According to r2SCAN, a sheet of MgAl2H8 (+1.5% biaxial strain in its plane) has an ionisation energy of 8.15 eV. At the RPBE level, Na2TaNbO6 [P4/mmm] (remark: doubtful) shows a direction-averaged hole mass m_h (harmonic mean) of 1.683 mₑ. At the PBEsol level, face-centered cubic Au (remark: doubtful) shows an incompressibility of 176 GPa. In experiments on it, the bulk modulus is 173 GPa (fcc, 293 K, adiabatic, from elastic moduli). According to PBE, Sc3B5N8 [C2, No. 5] (on the lattice of Al3B5N8) has an avg. NN distance r_NN of 1.538 Å and an average distance from the Sc site to the atoms in its nearest-neighbour shell of 2.048 Å. According to PBE, ordered Na0.5Li0.5Cl [P4/mmm, No. 123] (-4.5% biaxial strain in the (001) plane, other dimensions held) has a strain energy of 21.34 meV atom⁻¹ and an average in-plane normal stress (+ tensile, − compressive) of -4.116 GPa. At the LDA level, ZrPt7Si5Ge3 [Pm, No. 6] (remark: doubtful: it includes the strain energy of another functional's geometry) shows an enthalpy of formation of -0.62 eV atom⁻¹. According to LDA, ordered Hf0.5Zr0.5N [P3m1, No. 156] (remark: doubtful: it includes the strain energy of another functional's geometry) has an energy per atom referenced to the P-6m2-ordered phase with 17% unlike pairs of -0.872 meV atom⁻¹. According to CHGNet 0.3.0 (machine-learned potential), vacancy-ordered double perovskite Cs2PtCl6 [Fm-3m, No. 225] (-0.75% biaxial strain in the (001) plane) has a cell volume per atom of 31.5 Å3/atom. Experiment gives unstrained Cs2PtCl6 (Fm-3m) a volume of 29.35 Å³/atom (diffraction). At the PET-MAD-S 1.6 (machine-learned potential) level, ZnSiN2 [P3m1, No. 156] (+1% uniaxial strain along [0001]) shows a cell volume per atom of 10.5 Å3/atom. At the HSE06 level, LaLuO3 [P3m1, No. 156] (-0.8% biaxial strain in the (0001) plane) shows a calculated VBM–CBM gap of 5.74 eV. Experimentally, LaLuO3 (Pnma) has an optical gap of 5.6 eV (at an unstated temperature, on a single crystal). According to r2SCAN, ordered Sn0.875Si0.125 [P3m1, No. 156] (+0.75% biaxial strain in the (10-10) plane) has a strain energy of 1.156 meV atom⁻¹ and an average in-plane normal stress (+ tensile, − compressive) of 0.734 GPa. According to PBE, ScAl3O6 [R32] (R32 order with 38% unlike pairs) (remark: doubtful: it includes the strain energy of another functional's geometry) has an enthalpy of formation of -3.08 eV atom⁻¹. At the PBE level, Fe2P-type Pd2Ge (-1.5% biaxial strain in the (0001) plane) shows a cell volume per atom of 15.5 Å3/atom. According to r2SCAN, Mn2CoNi [P2/m, No. 10] (-1.2% biaxial strain in the (001) plane) has a DOS near E_F (about ±0.2 eV) of 1.465 states/eV per atom and an average Fermi velocity of 2.813 10⁵ m/s. At the SevenNet-l3i5 (machine-learned potential) level, Fe2Ni [Cmcm, No. 63] shows an incompressibility of 191 GPa. As measured, Fe2Ni (alloy, Fm-3m) has a bulk modulus of 101.6 GPa (298 K, adiabatic). At the PBE level, LaBiAl2O6 [R32] (-4.5% biaxial strain in the (0001) plane, other dimensions held) shows an avg. NN distance r_NN of 1.971 Å, a shortest O–X distance (X in the first shell) of 1.861 Å and a maximum distance from O to its first-shell neighbors of 1.867 Å. At the HSE06@PBE level, SnSiC2 [P3m1] (P3m1 order with 25% unlike pairs) shows a calculated VBM–CBM gap of 2.01 eV. At the r2SCAN+rVV10 level, Mg3GaAlO6 [R3m, No. 160] (+1% uniaxial strain along [0001]) shows a strain energy of 0.764 meV atom⁻¹ and a uniaxial stress (tension positive) of 2.261 GPa. At the PBEsol level, Fe5Co3Pt2 [P4/mmm] (-3% biaxial strain in the (001) plane) (remark: doubtful) shows a strain energy of 13.58 meV atom⁻¹. According to WC, SnSi11 [C222] (at 3 GPa) has a DOS near E_F (about ±0.4 eV) of 0.361 states/eV per atom. At the rigid-ion Morse (force field) level, anatase-type ZrO2 (-1% biaxial strain in the (001) plane) shows a cell volume per atom of 14.1 Å3/atom. In the lab, unstrained ZrO2 (P21/c) shows a volume of 11.72 Å³/atom (diffraction). According to rev-vdW-DF2, MnZnPBr [R3m] has an average Fermi velocity of 2.652 10⁵ m/s and a highest spin magnetic moment among all atomic sites of 4.230 μB. At the WC level, TaNb3Sb4 [Pmm2] shows an enthalpy of formation of -0.09 eV atom⁻¹. According to PBEsol, tetragonal Ruddlesden-Popper Sr3Hf2O7 (-1% uniaxial strain along [110]) has a cell volume per atom of 14.4 Å3/atom. According to PBEsol, monoclinic Nb6C5 (+1.2% biaxial strain in the (001) plane) has a DOS near E_F (about ±0.4 eV) of 0.348 states/eV per atom, a strain energy of 4.854 meV atom⁻¹ and an average in-plane normal stress (+ tensile, − compressive) of 5.807 GPa. At the PBE level, ordered SrZr0.5Ti0.5O3 [P4mm, No. 99] shows a cell volume per atom of 13.6 Å3/atom. According to RPBE, RbLaSn2O6 [I-42m, No. 121] (remark: doubtful: it includes the strain energy of another functional's geometry) has an enthalpy of formation of -1.81 eV atom⁻¹. At the PBEsol level, ordered GaAs0.25Sb0.75 [R3m, No. 160] (+3% biaxial strain in the (0001) plane) shows a cell volume per atom of 28.3 Å3/atom. According to HSE06, a sheet of Fe2AsCl has a highest spin magnetic moment among all atomic sites of 3.028 μB. According to PBE0@PBE, 14H-SiC (+1.5% biaxial strain in the (10-10) plane, other dimensions held) has a calculated minimum direct band gap of 4.589 eV. Experimentally, unstrained SiC (3C, F-43m) has a smallest direct gap of 6.0 eV (298 K). At the PBE level, a sheet of MoTe2 (+1.5% biaxial strain in its plane) shows a strain energy of 5.045 meV atom⁻¹ and an average in-plane stress σ_2D (+ tensile, − compressive) of 1.438 N/m. According to r2SCAN, Cs2SiF6 [Fm-3m, No. 225] (remark: without LO-TO splitting) has an ω_max(Γ) of 726 cm-1. Measurements on it find a highest zone-centre phonon of 723 cm⁻¹ (powder, infrared absorption in Nujol mull).